{"compound": "trigonal Ba2HgTl3", "space_group": "P3m1", "method": "DFT-r2SCAN", "net moment [μB per atom]": 0.00}
{"compound": "tetragonal dimolybdenum nitride", "method": "DFT-PBE", "volume [Å³ per atom]": 12.1, "measured": "volume = 11.76 Å³/atom (diffraction)"}
{"compound": "filled skutterudite CaFe4Sb12", "method": "DFT-r2SCAN", "density [g/cm³]": 7.36, "energy above competing phases [meV/atom]": 47, "cohesive energy [eV/atom]": 3.10, "states at Fermi level [per eV per atom]": 0.25}
{"compound": "monoclinic Gd7O3N5", "space_group": "Cm", "method": "DFT-PBE", "net moment [μB per atom]": 0.47}
{"compound": "SrLaAlO4", "space_group": "I4mm", "method": "r²SCAN+U", "net moment [μB per atom]": 0.00}
{"compound": "Zr2TiFe3Si3", "space_group": "Ima2", "system": "no spin", "method": "DFT-r2SCAN", "density [g/cm³]": 6.37, "cohesive energy [eV/atom]": 5.45, "states at Fermi level [per eV per atom]": 0.439}
{"compound": "tetragonal KCuZn2S3", "space_group": "P42/mmc", "system": "element: K", "method": "PBEsol, harmonic", "lowest optical phonon at Γ (negative if imaginary) by PBEsol [cm⁻¹]": 35, "highest phonon at Γ without the LO shift by PBEsol [cm⁻¹]": 395, "lowest phonon among the waves that double the cell (negative if imaginary) by PBEsol [cm⁻¹]": 10, "most imaginary phonon (negative, or 0 if there is none) by PBEsol [cm⁻¹]": 0, "top of the phonon spectrum by PBEsol [cm⁻¹]": 395, "mean phonon frequency by PBEsol [cm⁻¹]": 170}
{"compound": "rock-salt strontium telluride", "space_group": "Fm-3m", "method": "r²SCAN+rVV10", "density [g/cm³]": 4.83, "energy above competing phases [meV/atom]": -338, "cohesive energy [eV/atom]": 4.26, "measured": "density = 4.83 g/cm³ (rock-salt), cohesive energy = 660 kJ/mol (heats of formation)"}
{"compound": "monoclinic Ca3AgRuO6", "space_group": "C2/c", "method": "DFT-r2SCAN", "volume [Å³ per atom]": 13.0}
{"compound": "monoclinic ordered Cd0.25Zn0.75Te", "space_group": "Pm", "method": "HSEsol", "volume [Å³ per atom]": 29.4}
{"compound": "monoclinic Y2Te4O11", "space_group": "C2/c", "method": "DD-r²SCANH with spin-orbit coupling", "excess of the least direct gap over the band gap by DD-r2SCANH [eV]": 0.08}
{"compound": "triclinic CaMoO3", "space_group": "P-1", "system": "element: Li", "method": "the filling of voids (a learned potential's choice of filling)", "Li atoms taken up per formula unit": 0.5}
{"compound": "monoclinic AgCr3V2S8", "space_group": "Cm", "method": "DFT-r2SCAN", "density [g/cm³]": 4.07, "cohesive energy [eV/atom]": 4.29, "states at Fermi level [per eV per atom]": 0.147}
{"compound": "tetragonal YCo2Si2", "space_group": "I4/mmm", "system": "nonmagnetic calculation", "method": "DFT-r2SCAN", "calculated band gap [eV]": 0.00}
{"compound": "trigonal ordered SbSe0.5S0.5", "space_group": "P3m1", "method": "r²SCAN+rVV10", "energy of formation [eV per atom]": -0.21}
{"compound": "Nb2Pb2C", "space_group": "P-3m1", "method": "DFT-r2SCAN", "energy of formation [eV per atom]": -0.25}
{"compound": "NaMnO2", "space_group": "P21/c", "method": "DFT-r2SCAN", "largest atomic moment [μB]": 3.23, "magnetisation [T]": 0.00, "lead of parallel spins over the best other order [meV per magnetic atom]": -42.8, "measured": "NaMnO2 (C2/m): ordered moment = 2.92 μB (for Mn, neutron powder diffraction)"}
{"compound": "MgAuGa", "space_group": "P-62m", "system": "no spin", "method": "DFT-r2SCAN", "volume [Å³ per atom]": 17.7, "measured": "MgAuGa (P-62m): volume = 17.62 Å³/atom (296 K, diffraction)"}
{"compound": "BaCeAc3O7", "space_group": "R3m", "method": "DFT-HSE06", "calculated band gap [eV]": 2.60}
{"compound": "rhombohedral Pd2Sn3Bi", "space_group": "R3m", "method": "DFT-r2SCAN", "bulk modulus [GPa]": 84}
{"compound": "TlCdF3", "space_group": "Pm-3m", "method": "r²SCAN+rVV10", "density [g/cm³]": 7.37, "energy above competing phases [meV/atom]": 10, "cohesive energy [eV/atom]": 3.54, "measured": "density = 7.309 g/cm³ (perovskite (cubic), 298 K, X-ray)"}
{"compound": "orthorhombic NiFeVO4", "space_group": "Imma", "method": "r²SCAN+U", "net moment [μB per atom]": 0.14, "measured": "NiFeVO4 (spinel, Fd-3m): saturation moment per atom = 0.1 μB"}
{"compound": "T-phase bismuth ferrite", "method": "r²SCAN with spin-orbit coupling, self-consistent", "self-consistent anisotropy constant K in r2SCAN [MJ/m³]": -1.71, "self-consistent anisotropy energy per magnetic atom in r2SCAN [meV]": -0.709}
{"compound": "monoclinic vanadium(III) bromide", "space_group": "C2/m", "method": "r²SCAN+U+rVV10", "remark": "the magnetic order is undecided", "lead of parallel spins over the best other order [meV per magnetic atom]": 0.0}